formula	space group	case	method	result	experiment
Pt2GaBi intermetallic	Pmmn	-1% biaxial strain in the (001) plane	rev-vdW-DF2	density of electronic states g(E) within roughly 0.2 eV on either side of the Fermi level 0.420 states/eV per atom; strain energy 1.838 meV per atom; mean in-plane stress σ_∥ (positive = tensile) -1.241 GPa	-
sodium calcium phosphide (NaCaP)	P-62m	-	GW (G0W0 from PBE)	computed band gap 2.30 eV	-
Ag2PbPI	P3m1	-	DFT (LDA)	conduction-band effective mass 0.13 m_e	-
Sc2BiAlO6	R3	+1% uniaxial strain along [0001]	DFT (PBEsol)	mean ε_trans -0.261 %	-
hafnium vanadium platinum selenide (HfVPtSe6)	P3m1	-1% biaxial strain in the (11-20) plane	PBE+D3(BJ)	a 3.622 Å; c lattice constant 16.56 Å; crystallographic density D_x 7.863 g/cm3; mean distance to the closest neighbouring atom 2.554 Å; min. V–1NN distance 2.518 Å; longest V–neighbour distance in the first coordination sphere 2.549 Å	-
fcc Ir	-	-	DFT (PBE)	V/N 14.5 Å³ per atom	volume = 14.15 Å³/atom (diffraction)
LaYLu2O6	Pm	-1% uniaxial strain along [100]	DFT (PBEsol)	conduction-band effective mass 0.60 m_e	-
lithium tin molybdenum oxide (Li2SnMoO6)	R-3	-3% biaxial strain in the (0001) plane	DFT (LDA)	a 4.889 Å; c lattice constant 14.26 Å; crystallographic density D_x 5.475 g/cm3; mean distance to the closest neighbouring atom 1.893 Å; min. O–1NN distance 1.875 Å; longest O–neighbour distance in the first coordination sphere 2.035 Å	-
barium zirconium titanium oxide (Ba2ZrTiO6)	P4mm	+1.5% biaxial strain in the (001) plane	DFT (PBEsol)	ε_⊥ (normal to the (001) plane) -1.065 %	-
SnGe4Si7	Cm	+1.5% uniaxial strain along [010]	DFT (LDA)	conduction-band effective mass 0.28 m_e	-
CdCl2-type NiCl2	R-3m	-3% biaxial strain in the (0001) plane	vdW-DF-C09	m_h* (harmonic average over directions) 1.118 m_e; highest spin magnetic moment among all atomic sites 1.408 μ_B; strain energy 14.17 meV per atom; mean in-plane stress σ_∥ (positive = tensile) -4.177 GPa	unstrained NiCl2 (CdCl2 type, R-3m): ordered moment = 2.11 μB (for Ni)
GeMoCSn	Pmm2	-	DFT (PBEsol)	V/N 18.8 Å³ per atom	-
Hf3SiO8	C2/m	-	hybrid DFT (HSE06)	computed band gap 4.32 eV	-
Ta2IrAl intermetallic	Pmmm	-	DFT (PBEsol)	crystallographic density D_x 15.21 g/cm3; mean distance to the closest neighbouring atom 2.736 Å; a 2.846 Å; cell length b 4.046 Å; c lattice constant 5.509 Å; average of the 12 shortest interatomic distances from the Ir site 2.815 Å	-
SrMn4O8	R-3m	-	WC	density of electronic states g(E) within roughly 0.4 eV on either side of the Fermi level 0.391 states/eV per atom; spin polarization near E_F -98.83 %; highest spin magnetic moment among all atomic sites 2.348 μ_B	-
GeSiO4	P6_3	-	WC	computed band gap 4.40 eV	-